{"formula": "TaTiGe2Si2", "sg": "C2", "case": "using the ZrTiGe2Si2 cell parameters", "xc": "rSCAN", "theoretical Eg [eV]": 0.00}
{"formula": "ScMo5", "sg": "C2/m", "case": "at p = 12 GPa", "xc": "WC", "theoretical Eg [eV]": 0.00}
{"formula": "BaSrF4", "sg": "P4/nmm", "case": "superlattice, 2/2 stacking", "xc": "hybrid DFT (HSE06)", "theoretical Eg [eV]": 8.71}
{"formula": "BaZrN2", "sg": "P4/nmm", "xc": "MGGAC", "theoretical Eg [eV]": 1.66, "expt.": "band gap = 1.97 eV (polycrystal, optical absorption edge)"}
{"formula": "GeSi7", "sg": "Cm", "case": "-2.4% (001) biaxial strain", "xc": "DFT (LDA)", "theoretical Eg [eV]": 0.20}
{"formula": "Sb3AlN3P", "sg": "P3m1", "xc": "DFT-PBEsol", "remark": "doubtful: the gap is so narrow that the bands may be crossed or inverted", "theoretical Eg [eV]": 0.07}
{"formula": "KBiO2", "sg": "C2/c", "case": "+1% (010) biaxial strain", "xc": "hybrid DFT (HSE06)", "theoretical Eg [eV]": 2.70}
{"formula": "Ba2Ag2IBr5", "sg": "Cm", "xc": "hybrid DFT (HSE06)", "theoretical Eg [eV]": 3.83}
{"formula": "YIn2AlN4", "sg": "Pm", "xc": "DFT (LDA)", "theoretical Eg [eV]": 0.69}
{"formula": "Cd2Mg2SeS3", "sg": "C2", "xc": "HISS", "theoretical Eg [eV]": 3.51}
{"formula": "SrMg2Zr3N6", "sg": "C2/m", "xc": "M06-SX", "theoretical Eg [eV]": 2.06}
{"formula": "CaLaTi4Ir6", "sg": "I4/mmm", "xc": "LDA (VWN)", "theoretical Eg [eV]": 0.00}
{"formula": "Ti2Ir2BiSb", "sg": "P-4m2", "xc": "DFT (r2SCAN)", "theoretical Eg [eV]": 1.04}
{"formula": "LaLuO3", "sg": "P-6m2", "xc": "hybrid DFT (HSE06)", "theoretical Eg [eV]": 3.16, "expt.": "LaLuO3 (perovskite, Pnma): optical gap = 5.6 eV"}
{"formula": "Sr2AuP", "sg": "Fm-3m", "xc": "DFT (LDA)", "theoretical Eg [eV]": 0.41}
{"formula": "ScAlN2", "sg": "P-4m2", "case": "+1% (001) biaxial strain", "xc": "GW (G₀W₀@HSE06)", "theoretical Eg [eV]": 3.68}